Q: What does GFN1-xTB (tight binding) give for Pb6SSe2Te3 in C2/m (+3.6% biaxial strain in the (001) plane)?
A: The strain-induced change in total energy is 17.84 meV atom⁻¹ and the mean in-plane normal stress in the tension-positive convention is 2.909 GPa.

Task: estimate the GGA-PBE result for ordered Ge$_{0.5}$Si$_{0.5}$O$_2$ in Cmmm.
Answer: computed band gap 3.10 eV

Task: estimate the PET-OMat-S (machine-learned potential) result for Cu2AlSe2 in I4/mmm.
Answer: frequency of the lowest Γ-point optical mode (negative values denote imaginary frequencies) -93.00 cm-1

Q: What does GGA-PBE give for Y$_2$AgGa in P4/mmm (remark: without LO-TO splitting)?
A: The highest phonon wavenumber at q = 0 (without LO–TO splitting) is 146 cm-1.

Task: estimate the GGA-PBE result for Cs2Na2PBr in P4mm.
Answer: bulk elastic modulus 12 GPa

Task: estimate the r²SCAN result for TaMoGeSi$_3$ in P4mm.
Answer: N(E) within ~0.2 eV of E$_F$ 0.218 states/eV per atom

Q: What does r²SCAN give for T2-V$_5$B$_2$Si (ε_[001] = +1%, uniaxial)?
A: The ⟨ε$_⊥$⟩ is -0.195 %.

Q: What does GGA-PBE give for β-SiC (+2% (111) biaxial strain)?
A: The strain-induced change in total energy is 14.04 meV atom⁻¹ and the mean in-plane normal stress in the tension-positive convention is 10.54 GPa.

Task: estimate the r²SCAN result for TaHfW$_2$N$_4$ in Cm.
Answer: N(E) within ~0.4 eV of E$_F$ 0.254 states/eV per atom and E$_{rel}$ (reference: Pmm2 ordering, 44% unlike pairs) -4.452 meV atom⁻¹

Task: estimate the optB88-vdW result for BiSbSTe$_2$ in R3m.
Answer: frequency of the lowest Γ-point optical mode (negative values denote imaginary frequencies) 39.01 cm-1

Task: estimate the GGA-PBEsol result for CdTiH$_3$F$_3$ in Pmmm (ε_[010] = -1.2%, uniaxial).
Answer: mean atomic volume 14.8 A^3/atom

Task: estimate the LDA result for ordered W$_{0.5}$Mo$_{0.5}$N in P3m1 (P3m1 site ordering, fraction of unlike pairs = 6%).
Answer: ΔE$_f$ -0.96 eV per atom

Q: What does GGA-PBEsol give for Cu3Au-type Pt$_3$Zn?
A: The ΔE$_f$ is -0.32 eV per atom.

Task: estimate the PET-OMAD-S (machine-learned potential) result for ordered GeS$_{0.25}$Se$_{0.25}$Te$_{0.5}$ in C2/m.
Answer: ΔE$_f$ -0.16 eV per atom

Task: estimate the GGA-PBE result for HfZr$_2$SiO$_8$ in Pmmm (P = 7.5 GPa).
Answer: hole effective mass m$_h$* harmonically averaged over directions 2.450 mₑ

In experiments on Sr2SnS4 (Ama2), a = 9.977, b = 10.311, c = 7.243 Å (powder X-ray diffraction, on the paper's own axes). In experiments on unstrained Sr2SnS4 (orthorhombic), the density is 3.76 g/cm³ (X-ray density).
Q: What does r²SCAN give for Sr$_2$SnS$_4$ in Ama2 (ε_[100] = -1%, uniaxial)?
A: The lattice constant a is 9.948 Å, the b-axis length is 10.47 Å, the c lattice constant is 7.325 Å, the calculated density is 3.674 g/cm^3, the mean nearest-neighbor separation is 2.546 Å and the minimum first-shell coordination distance d$_{min}$ of S is 2.394 Å.